DFT results

HSE06@PBE gives LaNbO₄ (lanthanum orthoniobate) [I4₁/a, No. 88] (+2% equibiaxial strain in (001)) a theoretical smallest direct gap of 6.158 eV. In the lab, unstrained LaNbO4 (monoclinic fergusonite, C2/c) shows a band gap of 4.35 eV (powder, UV-vis diffuse reflectance). DFT (PBE) gives CeOS [F4̄3m, No. 216] a theoretical band gap Eg of 0.34 eV. PET-OMAD-S (machine-learned potential) predicts that orthorhombic InS [Pnnm] has a cell volume per atom of 23.1 Å^3/atom. Experimentally, InS (Pnnm) has a volume of 23.29 Å³/atom (diffraction). PBE+D3(BJ) gives NbWMo₂Se₈ [Pmm2, No. 25] (+1.6% biaxial strain parallel to (010), zero out-of-plane strain) a theoretical band gap Eg of 0.00 eV. PBE0@PBE gives rock-salt sodium fluoride (+1.5% [001]/[110] shear strain) a theoretical smallest direct gap of 8.932 eV. Experimentally, unstrained NaF (Fm-3m) has a band gap of 11.5 eV. PBE+D3(BJ) predicts that WMo₂ReSe₈ [Pmm2, No. 25] (-1% equibiaxial strain in (010)) has a d_max from W to its first coordination shell of 2.524 Å and a strain perpendicular to the (010) plane of 0.490 %. GFN1-xTB (tight binding) predicts that ordered CoGe₀.₂₅Si₀.₇₅ [R3, No. 146] ([0001] axis strained by +1.5%, remaining dimensions unchanged) has a lowest optical-branch frequency at the BZ center (negative for an imaginary mode) of 139.8 1/cm. revTPSS gives Rb₃NbSe₄ [I4̄2m, No. 121] (under 1.5 GPa pressure) an electron effective mass of 1.15 m_0. DFT (PBE) predicts that ordered In₀.₂₅Ga₀.₂₅Al₀.₅Sb [P4̄m2, No. 115] has an isotropic shear modulus μ (Hill approximation) of 26.09 GPa, a modulus of elasticity (Hill average) of 65.50 GPa, a C11 of 84.16 GPa, a C12 of 17.55 GPa and a C13 of 32.33 GPa. DFT (PBE) predicts that B1 lead monoselenide has a hole eff. mass (directional harmonic avg.) of 0.133 m_0. As measured, it has a hole mass of 0.34 m_e (halite). DFT (PBEsol) predicts that zinc-blende GaAs [F-43m] has a cell volume per atom of 22.7 Å^3/atom. In experiments on it, the volume is 22.59 Å³/atom (diffraction). PET-MAD-S 1.6 (machine-learned potential) gives BaSi₂ (barium silicide) [P6/mmm, No. 191] a heat of formation of -0.41 eV atom⁻¹. In the lab, BaSi2 (Pnma) shows a formation enthalpy of -36.6 kcal/mol (298 K). DFT (PBE) gives ordered MgS₀.₂₅Se₀.₇₅ [Cc, No. 9] (remark: doubtful: it includes the strain energy of another functional's geometry) a ΔE relative to the Pm configuration of 0.558 meV atom⁻¹. AM05 gives TiPdZn₂ [Fm3̄m, No. 225] (+0.8% [110] uniaxial strain) a theoretical band gap Eg of 0.00 eV. LDA+U gives a 2D sheet of TaMoO₄ (in-plane strain: +1.5%, biaxial) an average DOS within approximately ±0.2 eV of the Fermi level of 0.274 states/eV per atom. SCAN predicts that NiSi (nickel monosilicide) [Pmmn, No. 59] (+3.6% biaxial strain parallel to (010), zero out-of-plane strain) has an average DOS within approximately ±0.2 eV of the Fermi level of 0.283 states/eV per atom and an average Fermi velocity of 5.990 10⁵ m/s. rigid-ion Morse (force field) predicts that CaZnO2 [Cmmm] has a cell volume per atom of 15.4 Å^3/atom. DFT-LDA gives ordered Sn₀.₁₂₅Si₀.₈₇₅C [Pm, No. 6] (+3% [010]/[100] shear strain) a theoretical band gap Eg of 1.44 eV. PET-OMAD-S+D3(BJ) (machine-learned potential) predicts that ordered Cd₀.₂Mg₀.₈S₀.₈Te₀.₂ [R3m, No. 160] (+2% equibiaxial strain in (0001)) has a cell volume per atom of 24.4 Å^3/atom. RPBE predicts that CuO (copper monoxide) [P4₂/mmc, No. 131] has a C13 of 104.1 GPa, a C33 of 306.9 GPa, a C44 of 9.62 GPa, a Poisson's ratio (Hill) of 0.423, a polycrystalline longitudinal sound velocity of 5.291 km/s and a transverse sound velocity vt of the polycrystalline aggregate of 1.933 km/s. Experimentally, CuO (C2/c) has a Poisson's ratio of 0.31 (polycrystal, measured elastic data extrapolated to full density). vdW-DF-cx predicts that Sn₂Si₄C₅Ge [Pm, No. 6] ([100] axis strained by +2.4%, remaining dimensions unchanged) has an average DOS within approximately ±0.4 eV of the Fermi level of 0.101 states/eV per atom. DFT (PBE) predicts that Ca₂Mg₄AsBi₃ [Cm, No. 8] (+2.4% [001] uniaxial strain) has a hole eff. mass (directional harmonic avg.) of 0.092 m_0, a strain energy of 3.049 meV atom⁻¹ and a uniaxial stress (+ tensile, − compressive) of 1.422 GPa. DFT-LDA gives CoRhAs [P6̄2m, No. 189] (under 6 GPa pressure) an average DOS within approximately ±0.2 eV of the Fermi level of 1.230 states/eV per atom, a spin polarization near the Fermi level of -80.85 % and a max. atomic spin moment ms of 0.953 μ_B. HSE06 hybrid DFT gives Cu₂S (dicopper sulfide) [Pn3̄m, No. 224] a theoretical band gap Eg of 2.10 eV. As measured, Cu2S (P21/c) has a band gap of 1.2 eV (indirect). DFT (PBE) predicts that Hf₂NbCr₂C₅ [R3m, No. 160] (ferromagnetically ordered) has a lattice constant a of 3.167 Å, a c-axis lattice parameter of 36.97 Å, a crystal density of 9.527 g/cm³ and an average nearest-neighbor distance of 2.182 Å. MACE-MPA-0 (machine-learned potential) gives Ru2Ni [P-3m1] (remark: without LO-TO splitting) an ω_max(Γ) of 207 1/cm. PET-MAD-S 1.6 (machine-learned potential) gives HfSiO₄ (hafnium(IV) silicate) [I4₁/amd, No. 141] ([100] axis strained by +3.6%, remaining dimensions unchanged) a strain energy of 16.93 meV atom⁻¹ and a uniaxial stress (+ tensile, − compressive) of 13.11 GPa. r2SCAN meta-GGA predicts that ordered KTa₀.₅Nb₀.₅O₃ [P4/mmm, No. 123] has a cell volume per atom of 12.9 Å^3/atom. DFT (PBE) predicts that tetragonal barium metatitanate [P4mm, No. 99] (+0.8% [001] uniaxial strain) (remark: without LO-TO splitting) has an ω_max(Γ) of 583 1/cm. In the lab, unstrained BaTiO3 (tetragonal perovskite, P4mm) shows a highest zone-centre phonon of 520 cm⁻¹ (powder, 300 K, Raman spectroscopy). optB88-vdW predicts that Co₃NiSi₈ [C2/m, No. 12] (+2.4% biaxial strain parallel to (100), zero out-of-plane strain) has an average DOS within approximately ±0.4 eV of the Fermi level of 0.316 states/eV per atom. DFT (PBE) predicts that Ge₂Si [C2/m, No. 12] (under 8 GPa pressure) has a d_max from Si to its first coordination shell of 2.364 Å and a ΔV/V0 of -8.812 %. PBE+D3(BJ) predicts that CuBiSbCl [P3m1, No. 156] has a heat of formation of -0.12 eV atom⁻¹.